Calculations on GeSi2O6 (space group Fdd2) with r2SCAN yield a density of 2.76 g/cm³ and a cohesive energy of 5.91 eV/atom.
Calculations on AsCsK<sub>2</sub> (space group Fm-3m) with r2SCAN+rVV10 yield a density of 3.47 g/cm³ and a cohesive energy of 1.90 eV/atom.
Calculations on B<sub>2</sub>O<sub>3</sub> (space group Cc) with r2SCAN yield an energy above competing phases of 26 meV/atom.
Calculations on Cd<sub>2</sub>FeO<sub>6</sub>Sb (space group R3) with r2SCAN+U yield a net magnetic moment of 0.00 μB/atom.
With HSE06, we obtain for CsF<sub>2</sub>Li (space group C2/c) a calculated band gap of 8.54 eV.
With r2SCAN, we obtain for Rh<sub>16</sub>Si<sub>7</sub>Zr<sub>6</sub> (space group Fm-3m) a volume of 14.8 Å³/atom.
With r2SCAN, we obtain for Al<sub>2</sub>Ba<sub>2</sub>Co<sub>2</sub>F<sub>3</sub> (space group P4/nmm) a largest atomic moment of 1.10 μB, a magnetisation of 0.00 T, a size of the spin polarisation at Fermi level of 0.0 % and a lead of parallel spins over the best other order of -64 meV per magnetic atom.
Calculations on KLiF2 (space group I-42d) with r2SCAN0 yield a calculated band gap of 10.08 eV.
Calculations on Ca<sub>4</sub>N<sub>4</sub>Ti (space group P-1) with PBE yield a density of 3.06 g/cm³, an energy above competing phases of -50 meV/atom and a cohesive energy of 4.93 eV/atom.
With r2SCAN, we obtain for CdCsP (space group P6<sub>3</sub>/mmc) a net magnetic moment of 0.00 μB/atom.
Calculations on BaO<sub>6</sub>Ra<sub>2</sub>Te (space group R-3) with r2SCAN yield a volume of 17.6 Å³/atom.
With r2SCAN, we obtain for LiSiON (space group Pca21) a density of 2.76 g/cm³, an energy above competing phases of -15 meV/atom and a cohesive energy of 5.51 eV/atom.
With r2SCAN+U, we obtain for F<sub>8</sub>Mn<sub>3</sub> (space group P-1) a volume of 12.6 Å³/atom.
Calculations on BeF2 (space group I-4) with PBE yield a net magnetic moment of 0.00 μB/atom.
With r2SCAN, we obtain for Li<sub>2</sub>Ni<sub>4</sub>O<sub>8</sub>Ti (space group P-1) a net magnetic moment of 0.13 μB/atom.
With r2SCAN, we obtain for NbW8Mo (space group R3m) a density of 17.16 g/cm³.
With a Pourbaix diagram (r2SCAN, with tabulated energies of ions and oxides), we obtain for rhombohedral KNbO<sub>3</sub> a largest share of its atoms other than O and H that dissolve or leave as gas at pH 7 from −0.7 to 0.7 V of 50 %, a volume of the solids with oxygen that it turns into where it is least stable at pH 7 from −0.7 to 0.7 V, over its own of 0.0 and a largest driving force to decompose in water at pH 7 from −0.7 to 0.7 V of 0.35 eV per atom.
Calculations on EuGe<sub>2</sub>Ru<sub>2</sub> (space group Fddd) with r2SCAN yield a formation energy of -0.57 eV/atom.
With HSEsol, we obtain for AsCaRb (space group P4/nmm) a formation energy of -0.95 eV/atom.
Calculations on MoO<sub>4</sub>U (space group P2/c) with r2SCAN+rVV10 yield a net magnetic moment of 0.67 μB/atom.
With r2SCAN, we obtain for MnNa<sub>2</sub>NiP<sub>2</sub> (space group P4/nmm) a volume of 17.4 Å³/atom.
With r2SCAN+U, we obtain for CrLiO<sub>2</sub> (space group R3m) a net magnetic moment of 0.00 μB/atom.
With r2SCAN, we obtain for Ag<sub>5</sub>PrZn (space group I-4m2) a volume of 19.3 Å³/atom.
With r2SCAN+rVV10, we obtain for H<sub>6</sub>O<sub>6</sub>SiZn (space group P1) a volume of 6.7 Å³/atom.